DFT results

sulphotsumoite (Bi₃Te₂S), bismuth-site silicon (Si_Bi) (next to 3 Bi), 1/18 substitution by r²SCAN+D3(BJ) (remark: doubtful: the moment doesn't fit the electron count, so bands are partly filled on this k-mesh) -> M_tot per cell 0.556 μ_B, maximum local spin moment 0.098 μ_B
hexagonal BaZnCO₃F₂ (P6₃/m, No. 176), fluorine-site hydrogen (H_F), 1/12 substitution by HSE06 -> calculated widest band gap in the vicinity of the Fermi level 6.194 eV, calculated ε(lowest unoccupied) − ε(highest occupied) 6.194 eV
orthorhombic CaCuAl (Pnma, No. 62), (100) slab, 14.0 Å thick layer by PET-OMat-S (machine-learned potential) -> surface energy 0.96 J m-2
La4Ni3O8 (Fmmm), Ir substituting for Ni (site 1 of 2), 1 in 6 by r2SCAN -> N(E) within ~0.4 eV of EF 0.288 states/eV per atom, spin polarization P close to the Fermi level -49.43 %, M_tot per cell 4.114 μ_B, maximum local spin moment 1.091 μ_B
VNiP (P-62m), neutral V-on-P antisite (9-fold site), 27-atom cell, from the pure elements by PBEsol -> defect formation enthalpy ΔHf 3.53 eV
monoclinic Pt₅Ag₆ (Cm, No. 8) by SG4 -> N(E) within ~0.4 eV of EF 0.575 states/eV per atom
tetragonal Ca₂Pt₄Ga₃Al (P4̄m2, No. 115), neutral vacant platinum site (Va_Pt) (site 2 of 3), calculated in a cell of 30 atoms by PBEsol -> N(E) within ~0.4 eV of EF 0.448 states/eV per atom
Ti3In2 (R-3m), (10-11) surface, 11.7 Å film by PBEsol -> N(E) within ~0.2 eV of EF 1.206 states/eV per atom, spin polarization P close to the Fermi level -18.27 %, maximum local spin moment 0.553 μ_B
trigonal Au₄In₃Sb₃ (P3m1, No. 156) by HSE06 -> calculated Eg 0.00 eV
AuSnSb2 (Cmmm) by LDA -> N(E) within ~0.2 eV of EF 0.470 states/eV per atom, average band velocity magnitude at EF 9.143 10⁵ m/s
trigonal Ti₈In₂C₃N₃ (P3̄m1, No. 164), titanium-site tungsten (W_Ti) (next to 6 C), x_W = 3.12% by PBEsol -> N(E) within ~0.4 eV of EF 0.357 states/eV per atom
kotulskite (PdTe) (P6₃/mmc, No. 194) by PET-MAD-S 1.6 (machine-learned potential) -> cell volume per atom 21.9 A^3/atom; vs measured: volume 21.17 Å³/atom (diffraction)